tetragonal CoMoTi2 [P4/mmm] by WC => calculated band gap 0.00 eV
hexagonal SiC [P-6m2], +2% [1-100] uniaxial strain by DFT (PBEsol) => calculated band gap 1.64 eV; vs measured: unstrained SiC (8H, P63mc): band gap 2.86 eV (indirect, exciton gap)
SiSn [R-3m] by SCAN => calculated band gap 0.00 eV
monoclinic Li6S2HI [C2], (001) biaxial strain, ε = +1.5% by r²SCAN+D4 => calculated band gap 3.62 eV
KNbO3 [Amm2], -1% biaxial strain in the (100) plane by HSE06@PBE => calculated band gap 3.67 eV
rhombohedral TaAgO3 [R-3c], +4.5% strain along the [1-100] axis, no transverse cell relaxation by HSE06@PBE => calculated band gap 3.65 eV
stannite GaZn2CuS4, +2% [001] uniaxial strain by PBE+D3(BJ) => calculated band gap 1.35 eV
tetragonal AuCl [P42/ncm] by HSE06@PBE => calculated band gap 2.83 eV
monoclinic NaRbH2O2 [Pm] by GW (G0W0@PBE) => calculated band gap 5.25 eV
YSc2N3 [P4/mmm], -0.75% biaxial strain in the (100) plane by HSE06 hybrid DFT => calculated band gap 0.81 eV
monoclinic PdTiZr2Si4 [Pm], +4.5% [001] uniaxial strain by SCAN => calculated band gap 0.00 eV
monoclinic Ta2TiHfSi8 [Pm], (001) plane strained biaxially by -3.6%, remaining dimensions unchanged by DFT (PBEsol) => calculated band gap 0.00 eV
orthorhombic ZnCd3Te2Se2 [Cmm2] by B3LYP => calculated band gap 1.90 eV
tetragonal TiO2 [P42/nmc], constrained to the HfO2 lattice by GW (G0W0@PBE) => calculated band gap 2.97 eV; vs measured: unstrained TiO2 (phase not stated): band gap 3.0 eV (298 K)
GaAs, (001) biaxial strain, ε = -2.4% by GW (G0W0@PBE) => calculated band gap 0.74 eV; vs measured: unstrained GaAs (sphalerite, F-43m): band gap 1.43 eV (at Γ)
Mg2CdCaS4 [Cm] by DFT (PBEsol) => calculated band gap 2.46 eV
Y2ScAlN4 [Pmm2] by SCAN => calculated band gap 1.16 eV
tetragonal Ruddlesden-Popper Sr3Hf2O7 [I4/mmm] by DFT-LDA => calculated band gap 3.59 eV
trigonal GaScAs2 [P3m1], at 4 gigapascals by GW (G0W0@PBEsol) => calculated band gap 1.55 eV
diamond (C), (001) biaxial strain, ε = +0.5% by DFT (PBE) => calculated band gap 3.94 eV; vs measured: unstrained C (diamond, Fd-3m): band gap 5.5 eV
tetragonal TiZrPb2O6 [P4/mmm] by PBE0 => calculated band gap 3.58 eV
rhombohedral AlBO3 [R-3c], constrained to the CrBO3 lattice by DFT (PBEsol) => calculated band gap 5.47 eV
hexagonal AlInSc2O6 [P-6m2] by revTPSS => calculated band gap 2.55 eV
C54 TiSi2 [Fddd], -2.4% biaxial strain in the (010) plane, other dimensions held by DFT (PBEsol) => calculated band gap 0.00 eV; vs measured: unstrained TiSi2 (Fddd): band gap 0 eV (a metal, no gap)